Computed values

- ScSbSe3 (space group P21/m), sheet, 1 layer: GLLB-SC calculated smallest direct gap 1.824 eV
- Sr2CdO3 (space group No. 71), neutral F at an interstitial site (F_i), 30-site supercell, all Δμ = 0 relative to the elemental phases: PBEsol formation energy -0.87 eV
- FeCo5Ge3 (space group No. 193), neutral Ge antisite on the Fe site (GeFe), 36-site supercell, all Δμ = 0 relative to the elemental phases: PBEsol (remark: doubtful: the cells may differ in a second way, such as a distortion that only some of them made, so their differences needn't come from the stated change) formation energy 0.39 eV
- Cu2GeSe3 (space group Cmc21): r2SCAN+SOC calculated smallest direct gap 0.181 eV [lab value: Cu2GeSe3 (Imm2): band gap = 0.78 eV]
- ordered Hf0.5Zr0.5STe, neutral vacant Te site (VTe) in a sheet, 36-atom supercell: r²SCAN height between the outermost atoms 3.968 Å, mean outward shift of the defect site's first shell of neighbours 0.392 Å, largest shift of a host atom 0.402 Å
- PdCo7Si2Ge2 (space group No. 6), neutral Si antisite on the Ge site (SiGe) (site 1 of 2), 24-site supercell, all Δμ = 0 relative to the elemental phases: r2SCAN+rVV10 (remark: doubtful: it includes the strain energy of another functional's geometry) formation energy -0.83 eV
- Au2Ag3In2 (space group No. 12), (100) surface, 9.6 Å thin film: LDA density of states within about 0.2 eV of the Fermi level 0.327 states/eV per atom
- chalcopyrite CuGaSe2 (space group I-42d), (110) surface, 7.9 Å film: r²SCAN electron affinity 3.86 eV [lab value: CuGaSe2 (I-42d): electron affinity = 4 eV]
- Al6PAs4Sb (space group No. 6), neutral vacant As site (VAs) (site 2 of 4), 24-atom supercell: LDA calculated gap between filled and empty levels 0.000 eV
- La3PtCu (space group No. 12): r2SCAN+D3(BJ)-ATM formation energy -0.54 eV per atom
- SrNi4O8 (space group R-3m): PBEsol lattice constant a 5.654 Å, lattice constant c 17.56 Å
- SrAsH (space group No. 160), neutral H self-interstitial (H_i), 36-site supercell, all Δμ = 0 relative to the elemental phases: MACE-MPA-0+D3(BJ) (machine-learned potential) formation energy 0.43 eV